Calculated properties

Crystal, Symmetry, Case, Functional, Remark, Result, experiment
BaAgBr6, C2/m, -, PBEsol, -, mass density 4.947 g/cm3; mean distance to the closest neighbouring atom 2.693 Å; a 7.970 Å; unit-cell edge length b 10.28 Å; unit-cell parameter c 6.478 Å; conventional unit cell angle β 113.6 deg, -
CuPt12Mn3, "P4/mmm, no. 123", -, LDA (VWN), -, D(E) averaged from about 0.4 eV below to about 0.4 eV above E_F 0.933 states/eV per atom; degree of spin polarisation around E_F 22.64 %; largest local magnetic moment (spin contribution) 3.732 Bohr magnetons, -
La2Zn3In5, C2, -, PBEsol, -, D(E) averaged from about 0.2 eV below to about 0.2 eV above E_F 0.262 states/eV per atom, -
AuMo4GeC2, "P-6m2, no. 187", -, PBEsol, -, bulk modulus B 235 GPa, -
cubic Al3Ti, -, uniaxial [110] strain of -3%, r²SCAN, -, D(E) averaged from about 0.2 eV below to about 0.2 eV above E_F 0.544 states/eV per atom; ⟨v_F⟩ 5.341 10⁵ m/s; ΔE vs. the undeformed cell 10.03 meV per atom; longitudinal stress in uniaxial tension (+) or compression (−) -7.144 GPa, -
AlKSe2, "I4/mcm, no. 140", +1.2% equibiaxial strain in (001), PBEsol, -, volume 25.9 Å3/atom, -
γ-GaSe, R3m, -, HSE06+D3, -, a 3.762 Å; unit-cell parameter c 24.50 Å; mass density 4.932 g/cm3; mean distance to the closest neighbouring atom 2.454 Å; smallest first-neighbour distance of selenium 2.458 Å; first-shell Se bond distance (max.) 2.459 Å, "a = 3.755, c = 23.92 Å (γ); GaSe (phase not stated): density 5.03 g/cm³ (298 K)"
HgSe, R3m, -, SevenNet-0 (machine-learned potential), -, volume 30.9 Å3/atom, HgSe (F-43m): volume 28.15 Å³/atom (diffraction)
Ni9FeTi2, "P4/mmm, no. 123", -, SOGGA, -, magnetization M 0.40 μB per atom, -
GaSb, "P2/m, no. 10", -, WC, -, D(E) averaged from about 0.2 eV below to about 0.2 eV above E_F 0.456 states/eV per atom; ⟨v_F⟩ 10.67 10⁵ m/s, -
HfAg3NaTe4, "P-43m, no. 215", uniaxial [001] strain of +2.4%, HSE06, -, volume 33.4 Å3/atom, -
AgCa2LiCl6, "R3, no. 146", -, r²SCAN, -, conduction-band effective mass 0.53 m_0, -
Cd2Zn4Se3Te3, P3m1, -, PET-OMat-S (machine-learned potential), -, G_VRH 17.52 GPa; VRH-averaged elastic modulus E 46.36 GPa; elastic tensor component C11 70.95 GPa; elastic tensor component C12 30.29 GPa; elastic tensor component C13 27.14 GPa; elastic tensor component C33 83.36 GPa, -
WMo3O12, "Cm, no. 8", "+3% (001) biaxial strain, out-of-plane dimension fixed", HSEsol, -, computed bandgap 3.33 eV, -
Sc2S2Se, "Immm, no. 71", -, MACE-MPA-0 (machine-learned potential), -, formation energy from the elements -1.84 eV/atom, -
Rb2Sn2SbBi, "P3m1, no. 156", -, SevenNet-l3i5 (machine-learned potential), without LO-TO splitting, maximum zone-center phonon frequency (no LO-TO splitting) 124 cm-1, -
BiCuTe2, "I-42d, no. 122", -, HSE06, -, computed bandgap 0.45 eV, -
AlGa5As4Sb2, "P3m1, no. 156", -2.4% equibiaxial strain in (0001), PET-OMat-S (machine-learned potential), -, ΔE vs. the undeformed cell 12.16 meV per atom; average in-plane stress (tensile positive) -3.231 GPa, -
Pb5Pt2, "R-3m, no. 166", keeping the Pt2Sn5 lattice, PET-OMAD-S (machine-learned potential), -, G_VRH 16.99 GPa; VRH-averaged elastic modulus E 48.70 GPa; elastic tensor component C11 141.2 GPa; elastic tensor component C12 110.4 GPa; elastic tensor component C13 111.9 GPa; elastic tensor component C33 147.8 GPa, -
MoLa6O12, "R-3, no. 148", -, MS1, -, volume 16.0 Å3/atom, -
ReWSeS3, -, "atomically thin sheet, -2% uniaxial strain along the shortest lattice vector", PBEsol, -, D(E) averaged from about 0.2 eV below to about 0.2 eV above E_F 0.392 states/eV per atom; ΔE vs. the undeformed cell 4.460 meV per atom; uniaxial stress as force per unit width (positive for tension) -2.482 N/m, -
C2H8FN4O4P, Cc, at 1.5 GPa, rVV10, doubtful: the cell isn't fully relaxed, lowest optical phonon frequency at Γ (imaginary shown as negative) 33.61 cm-1, -
Pb5Se4Te, P-3m1, -, PBEsol, -, formation energy from the elements -0.36 eV/atom, -
Cu2RhTi, "I4/mmm, no. 139", uniaxial [100] strain of -1.5%, r²SCAN, -, unit-cell parameter c 8.186 Å; mass density 8.879 g/cm3; mean distance to the closest neighbouring atom 2.520 Å; smallest first-neighbour distance of copper 2.520 Å; first-shell Cu bond distance (max.) 2.729 Å; mean lateral strain ε_lat 0.629 %, -